Calculated properties

Crystal & Symmetry & Case & Method & Remark & Result & measured \\
\hline
Pb2Hg2Se3Te & P3m1 & - & r²SCAN+rVV10 & - & E_f -0.26 eV atom⁻¹ & - \\
Mg2HgPb & Fm-3m & - & DFT (LDA) & without LO-TO splitting & ω_max(Γ) 168 cm⁻¹ & - \\
AlB2P3 & P3m1 & keeping the AlB2As3 lattice & DFT-r2SCAN & - & mean nearest-neighbour (NN) spacing 2.109 Å; mean first-shell distance ⟨R⟩ for the P site 2.187 Å & - \\
LaIrH6 & R-3m & -2.4% (11-20) biaxial strain & MACE-MPA-0 (machine-learned potential) & - & V/N 9.2 Å³/atom & - \\
BaCaMo4O8 & Amm2 & - & PET-OMat-S (machine-learned potential) & doubtful: it relaxed to a cell whose proportions differ from the given one's by over 8% & lowest q = 0 optical phonon frequency ν_opt (minus sign if imaginary) 68.89 cm⁻¹ & - \\
Cs2KIrH6 & Fm-3m & - & vdW-DF2 & - & bulk modulus B0 26 GPa & - \\
NiPtAl2 & P4/mmm & - & DFT-HSE06 & without LO-TO splitting & ω_max(Γ) 340 cm⁻¹ & - \\
InAl2NP2 & Cm & - & DFT-HSE06 & - & E_f -0.55 eV atom⁻¹ & - \\
SnGe3SeTe3 & Pm & -1.5% (001) biaxial strain & rVV10 & doubtful: the gap is so narrow that the bands may be crossed or inverted & calculated min. direct gap 0.464 eV & - \\
Ta2W3Ti2 & R-3m & keeping the Ta2W3Mo2 lattice & DFT-PBEsol & - & electron-phonon resistivity at 300 K 28.0 uOhm cm & - \\
TiPt2Se4Te2 & P-3m1 & -1% uniaxial strain along [11-20] & rVV10 & - & DOS near EF (about ±0.2 eV) 0.406 states/eV per atom; spin polarization P close to the Fermi level 47.46 %; largest local magnetic moment (spin contribution) 0.291 Bohr magnetons; strain energy 0.657 meV per atom; uniaxial stress (tension positive) -0.903 GPa & - \\
perovskite KMgF3 & Pm-3m & [001]–[110] shear strain: +2.25% & DFT-PBEsol & without LO-TO splitting & ω_max(Γ) 472 cm⁻¹ & unstrained KMgF3 (Pm-3m): highest zone-centre phonon 456.7 cm⁻¹ (single crystal, infrared reflectivity at room temperature) \\
CoSnCl5F & P1 & - & r²SCAN+rVV10 & - & V/N 20.9 Å³/atom & - \\
Ba2RuRhGe2 & P-4m2 & - & DFT-PBEsol & - & DOS near EF (about ±0.2 eV) 0.593 states/eV per atom; Hill-averaged shear modulus GH 21.79 GPa; modulus of elasticity (Hill average) 52.56 GPa; elastic constant C11 119.5 GPa; elastic constant C12 42.16 GPa; elastic constant C13 14.77 GPa & - \\
Ti2Nb2VFe & C2/m & - & DFT-HSE06 & - & V/N 15.8 Å³/atom & - \\
PdSi & P4/nmm & - & HSEsol+SOC & - & DOS near EF (about ±0.2 eV) 0.185 states/eV per atom; mean carrier speed at the Fermi energy 8.799 10⁵ m/s & - \\
CsNaPbF6 & P312 & - & DFT-r2SCAN & - & E_f -2.60 eV atom⁻¹ & - \\
BaPb3O4 & I4mm & -0.75% uniaxial strain along [100] & MN15 & - & calculated min. direct gap 4.607 eV & - \\
Be2SnGeSb2As2 & C2 & - & PET-OMAD-S (machine-learned potential) & - & E_f -0.03 eV atom⁻¹ & - \\
L21 MnFe2Ge & - & - & WC & - & magnetic moment per atom 0.76 Bohr magnetons per atom & MnFe2Ge (alloy, P63/mmc): saturation moment per atom 1.275 μB (10 K, SQUID magnetometry up to 5 T) \\
Ti2Ru2CN & Imm2 & - & DFT-r2SCAN & - & unit cell dimension a 4.129 Å; unit cell dimension b 4.230 Å; c-axis length 8.119 Å; density 7.586 g cm⁻³; mean nearest-neighbour (NN) spacing 2.003 Å & - \\
Lu2Te3 & P21/m & - & vdW-DF & - & calculated min. direct gap 1.032 eV & - \\
Rh5Cd & P4/mmm & - & DFT-PBEsol & - & DOS near EF (about ±0.2 eV) 1.281 states/eV per atom; Hill-averaged shear modulus GH 116.9 GPa; modulus of elasticity (Hill average) 301.1 GPa; elastic constant C11 430.9 GPa; elastic constant C12 115.6 GPa; elastic constant C13 173.2 GPa & - \\
Li2MgHgF6 & R3 & - & M06-2X & - & calculated min. direct gap 8.662 eV & - \\